With GGA-PBEsol, we obtain for TlAlPAs (R3m) a mass density of 5.629 g/cm^3, an average nearest-neighbor distance of 2.443 Å, a cell parameter a of 4.136 Å, a lattice parameter c of 20.15 Å and an average distance from the Tl site to its 4 nearest neighbors of 2.596 Å.
Calculations on Zr$_{4}$HfCN$_{4}$ (R3m) with MACE-MPA-0 (machine-learned potential) yield an elastic stiffness coefficient c$_{44}$ of 165.8 GPa, a Hill-averaged Poisson ratio of 0.260, an aggregate compressional wave velocity V$_{P}$ of 7.441 km s⁻¹, a polycrystalline transverse sound velocity of 4.237 km s⁻¹ and a Debye temperature (elastic) of 607.7 K.
Calculations on ScYN$_{2}$ (P4/mmm) with HSE yield a calculated E$_{g}$ (direct) of 0.956 eV.
Calculations on TaNbCo6 (P4/mmm) with GGA-PBEsol yield a density of states N(E) averaged over approximately E$_{F}$ ± 0.2 eV of 1.026 states/eV per atom.
With LDA, we obtain for In$_{5}$GaNAs$_{5}$ (Cm) ([001] axis strained uniaxially by -1.5%) a volume of 24.2 Å³ per atom.
With GGA-PBEsol, we obtain for YSc3AlN5 (Cm) a volume of 11.3 Å³ per atom.
Calculations on KVO2 (P4/mmm) with GGA-PBE yield a calculated bandgap energy of 0.00 eV.
Calculations on LiC (Immm) (+2.4% (001) biaxial strain) with GGA-PBEsol yield a volume of 11.9 Å³ per atom. In experiments on unstrained LiC (Immm), the volume is 11.99 Å³/atom (diffraction).
Calculations on SnCd$_{6}$SeTe$_{6}$ (Cm) with r²SCAN yield a density of states N(E) averaged over approximately E$_{F}$ ± 0.4 eV of 0.133 states/eV per atom.
With HSE, we obtain for Cu$_{2}$O (cuprous oxide) (Pn$\bar{3}$m) a calculated E$_{g}$ (direct) of 2.058 eV. Experimentally, it has a band gap of 2.1 eV (298 K).
With MACE-MPA-0 (machine-learned potential), we obtain for KScSn$_{2}$O$_{6}$ (P4/mmm) a ΔE$_{f}$ of -1.96 eV per atom.
With GGA-PBE, we obtain for BaPd2P2 (P4/mmm) (at 1 GPa) a change in cell volume of -1.574 %.
Calculations on Cd$_{6}$S$_{3}$Se$_{2}$Te (Cm) with PBE+SOC (remark: doubtful: it includes the strain energy of another functional's geometry) yield a ΔE$_{f}$ of -0.59 eV per atom.
Calculations on PbSiN2 (P3m1) with WC (remark: doubtful: it includes the strain energy of another functional's geometry) yield a ΔE$_{f}$ of -0.20 eV per atom.
With optB88-vdW, we obtain for HfNbCSi (R3m) a density of states N(E) averaged over approximately E$_{F}$ ± 0.2 eV of 0.734 states/eV per atom and a mean Fermi speed of 3.248 10⁵ m/s.
Calculations on Ag (Fm-3m) with LAK yield a volume of 19.3 Å³ per atom. Measurements on it find a volume of 16.87 Å³/atom (diffraction).